DFT results

formula & symmetry & case & theory & remark & theoretical band gap E_g [eV] & lab value \\
\hline
YCuTe2 & P3m1 & - & PBE0 & - & 1.73 & YCuTe2 (low-temperature trigonal, P-3m1): band gap = 0.6 eV (ceramic) \\
orthorhombic TeCrO6 & Amm2 & - & LDA & - & 0.00 & - \\
orthorhombic Al4O5 & Cmcm & - & HSE06@PBE & - & 1.83 & - \\
tetragonal TaYBa2O6 & P4/mmm & uniaxial strain ∥ [110]: +2%, transverse dimensions constant & HSE06@PBE & - & 4.33 & unstrained TaYBa2O6 (Fm-3m): band gap = 4.6 eV (powder, diffuse reflectance) \\
orthorhombic MoWP2I2 & Pmc2_1 & -1.5% biaxial strain parallel to (010) & rev-vdW-DF2 & - & 0.00 & - \\
griceite (LiF) & - & -0.8% axial strain in the [001] direction & PBEsol & - & 9.17 & unstrained LiF (NaCl structure, Fm-3m): band gap = 13.6 eV \\
orthorhombic PdS2 & Pbca & - & rev-vdW-DF2 & - & 0.00 & band gap = 0.7 eV \\
monoclinic PbSnSeTe & P2_1/m & -1.2% biaxial strain parallel to (100) & LDA (VWN) & - & 0.00 & - \\
YAH (AlYO3) & - & - & HSE06@PBE & - & 5.44 & - \\
tetragonal AlGaIn2N4 & I-4 & +4.5% [100]/[001] shear strain & HSE06@PBE & - & 1.91 & - \\
B2 FeCo & - & - & r²SCAN & - & 0.00 & FeCo (phase not stated): band gap = 0 eV (metallic, no gap) \\
trigonal Sn2K2AsSb & P3m1 & uniaxial strain ∥ [1-100]: +2%, transverse dimensions constant & LDA & - & 0.21 & - \\
orthorhombic MgCaSi & Pnma & - & HSE06 & doubtful: the step to a band edge, which was taken from another method's bands, may not hold here & 0.31 & band gap = 0.26 eV (photoemission) \\
rhombohedral ordered Sn0.125Si0.375Ge0.5 & R3m & -1.2% biaxial strain parallel to (10-10) & GFN1-xTB (tight binding) & - & 0.00 & - \\
orthorhombic SnSrO3 & Imma & -4.5% biaxial strain parallel to (001) & PW91 & - & 2.24 & unstrained SnSrO3 (perovskite, Pnma): optical gap = 4.06 eV \\
ilmenite-type NbLiO3 & - & P = 12 GPa & HSE06@PBE & - & 5.73 & NbLiO3 (R3c) at ambient pressure: band gap = 4.0 eV (approximate value) \\
hexagonal Co2Si & P6_3/mmc & P = 16 GPa & LAK & - & 0.00 & Co2Si (Pnma) at ambient pressure: band gap = 0 eV (metallic, no gap) \\
tetragonal ZrAl2SrO6 & I-42m & P = 10 GPa & PBE0@PBE & - & 5.44 & - \\
tetragonal IrHfCaSrO6 & I-4 & +0.75% axial strain in the [100] direction & PBEsol & - & 0.00 & - \\
orthorhombic ordered Sc0.75In0.25N & Cmmm & uniaxial strain ∥ [001]: +2%, transverse dimensions constant & GW (G₀W₀@PBE) & - & 1.66 & - \\
tetragonal Ti2SnBa3O9 & P4/mmm & P = 16 GPa & HSE06 & - & 3.43 & - \\
PbCaTi2O6 & P4/mmm & - & r²SCAN & - & 2.34 & - \\
Mo2NbTaSe8 & - & 2D slab, +0.75% in-plane uniaxial strain perpendicular to the shortest lattice vector & LDA & - & 0.00 & - \\
cubic AlFeLa2O6 & Fm-3m & - & WC & not the ground state & 0.00 & - \\